First-principles data

Mg<sub>2</sub>AlSi<sub>2</sub> (space group No. 71), -0.8% uniaxial strain along [010] by DFT (r2SCAN) => V/N 17.8 Å³ per atom
gamma-MoC (space group P-6m2), +5.4% shear strain between [0001] and [11-20] by DFT (PBEsol) => electronic DOS in a window of about ±0.2 eV centered on the Fermi energy 0.224 states/eV per atom, mean magnitude of the group velocity on the Fermi surface 5.566 10⁵ m/s, strain-induced change in total energy 25.58 meV per atom, shear stress σ<sub>s</sub> 14.79 GPa
HfFe<sub>2</sub>B<sub>2</sub> (space group No. 139), +1.5% biaxial strain in the (001) plane by mBEEF => magnetic moment per atom 0.00 μB per atom
Ir<sub>2</sub>PtNi (space group No. 63) by hybrid DFT (HSE06) => calculated E<sub>g</sub> 0.00 eV
Rb2CoF4 (space group I4/mmm), -1% uniaxial strain along [110] by PBEsol+DMFT => largest screened d-shell local moment in the paramagnetic phase 2.930 μB, highest instantaneous on-site magnetic moment of the d electrons 2.942 μB
ZrRuCoGa (space group No. 216) by PET-OMat-S (machine-learned potential) => bulk modulus K 179 GPa
YAgSeTe (space group No. 166), on the lattice of LaAgSeTe by r2SCAN0 => calculated lowest direct band-gap energy E<sub>dir</sub> 3.373 eV
YAuSi (space group No. 194) by DFT (r2SCAN) => V/N 20.7 Å³ per atom [experiment: YAuSi (P63mc): volume = 20.03 Å³/atom (diffraction)]
IrAgS<sub>4</sub> (space group No. 10) by DFT (PBEsol) (remark: doubtful: the gap is so narrow that the bands may be crossed or inverted) => calculated lowest direct band-gap energy E<sub>dir</sub> 0.527 eV
BaO<sub>4</sub> (space group No. 15) by OFR2 (remark: doubtful: it includes the strain energy of another functional's geometry) => ΔH<sub>f</sub> -1.17 eV per atom
Pd<sub>7</sub>Al<sub>3</sub> (space group No. 12) by hybrid DFT (HSE06) => calculated E<sub>g</sub> 0.00 eV
TiCoIrPt (space group No. 93) by N12 => electronic DOS in a window of about ±0.4 eV centered on the Fermi energy 1.100 states/eV per atom, degree of spin polarisation around E<sub>F</sub> -40.98 %, largest on-site spin moment 1.359 μB
Be2Si2NAs3 (space group C2) by SevenNet-l3i5 (machine-learned potential) => V/N 15.9 Å³ per atom
WTi<sub>2</sub>IrO<sub>8</sub> (space group No. 35) by PBEsol+DMFT => largest screened d-shell local moment in the paramagnetic phase 0.060 μB, highest instantaneous on-site magnetic moment of the d electrons 1.182 μB, quasiparticle mass renormalisation 1.022
Ni<sub>2</sub>In<sub>3</sub>Bi (space group No. 42), on the lattice of Ag2In3Bi by PBEsol+DMFT => calculated E<sub>g</sub> 0.00 eV
Cu<sub>4</sub>ZrSnTe<sub>6</sub> (space group No. 8) by MACE-MPA-0 (machine-learned potential) => lowest zone-center optical phonon frequency (negative if imaginary) 29.28 cm^-1
KTlInF<sub>7</sub> (space group No. 38) by B1WC => calculated E<sub>g</sub> 4.35 eV
In<sub>5</sub>AlP<sub>6</sub> (space group No. 6), +0.75% biaxial strain in the (010) plane by MACE-MPA-0 (machine-learned potential) => strain-induced change in total energy 1.193 meV per atom, mean biaxial stress (tension positive) 0.991 GPa
VPSe (space group No. 71), +2.25% biaxial strain in the (001) plane by DFT (r2SCAN) => d<sub>max</sub> from V to its first coordination shell 2.794 Å, strain perpendicular to the (001) plane -1.308 %
1T-TiS2 (space group P-3m1) by GFN1-xTB (tight binding) (remark: doubtful: it relaxed to a cell whose proportions differ from the given one's by over 8%) => single-crystal elastic constant C13 22.33 GPa, single-crystal elastic constant C33 72.49 GPa, single-crystal elastic constant C44 1.92 GPa, ν (Hill average) 0.361
Ta<sub>2</sub>Ag (space group No. 69), on the lattice of Ta2Zn by WC => electronic DOS in a window of about ±0.2 eV centered on the Fermi energy 0.680 states/eV per atom, mean magnitude of the group velocity on the Fermi surface 4.725 10⁵ m/s
WMn<sub>2</sub>Ge (space group No. 123) by DFT-LDA (remark: without LO-TO splitting) => highest phonon wavenumber at q = 0 (without LO–TO splitting) 318 cm^-1
cubic ZrO2 (space group Fm-3m) by DFT (PBEsol) => ΔH<sub>f</sub> -3.52 eV per atom [experiment: ZrO2 (monoclinic, P21/c): formation enthalpy = -262.3 kcal/mol (298 K)]
C10H6B2F4N4 (space group C2/m) by rVV10 => m<sub>e</sub>* 3.50 m_0
NbVRu<sub>4</sub>Zn<sub>2</sub> (space group No. 123), +1% uniaxial strain along [110], other dimensions held by optPBE-vdW => electronic DOS in a window of about ±0.2 eV centered on the Fermi energy 0.650 states/eV per atom, strain-induced change in total energy 1.542 meV per atom, uniaxial stress (tension positive) 3.469 GPa
Sr<sub>2</sub>MgH<sub>6</sub> (space group No. 164), -1% uniaxial strain along [11-20] by mBEEF => calculated E<sub>g</sub> 3.52 eV
CoNi<sub>2</sub>Ga<sub>3</sub> (space group No. 123) by DFT (PBEsol) => bulk modulus K 184 GPa
Mg<sub>7</sub>Ga (space group No. 187) by DFT (r2SCAN) => calculated density 2.339 g/cm^3, mean nearest-neighbor separation 3.074 Å, lattice constant a 6.280 Å, c 4.986 Å, mean distance between the gallium site and the 12 closest atoms 3.104 Å
MnFe (space group No. 123) by RPA@PBEsol (remark: doubtful: it includes the strain energy of another functional's geometry) => total energy with respect to the CuPt structure type -5.84 meV per atom
TlCu<sub>3</sub>Se<sub>2</sub> (space group No. 12), +3% biaxial strain in the (001) plane by PET-MAD-S 1.6 (machine-learned potential) => strain-induced change in total energy 5.863 meV per atom, mean biaxial stress (tension positive) 1.569 GPa
Rb<sub>3</sub>ReO<sub>4</sub> (space group No. 44) by MACE-MPA-0+D3(BJ) (machine-learned potential) => lowest zone-center optical phonon frequency (negative if imaginary) -57.44 cm^-1
Hf<sub>4</sub>MnRh<sub>3</sub> (space group No. 123), +2.4% uniaxial strain along [110] by hybrid DFT (HSE06) => electronic DOS in a window of about ±0.2 eV centered on the Fermi energy 0.404 states/eV per atom, strain-induced change in total energy 5.637 meV per atom, uniaxial stress (tension positive) 4.517 GPa